ZrSnO4 (C2), +0.5% biaxial strain in the (001) plane
functional: LAK
theoretical band gap: 3.26 eV

h-ScN
functional: HSE03
theoretical band gap: 1.25 eV
measured: ScN (rock salt, Fm-3m): band gap 1.2 eV (ARPES)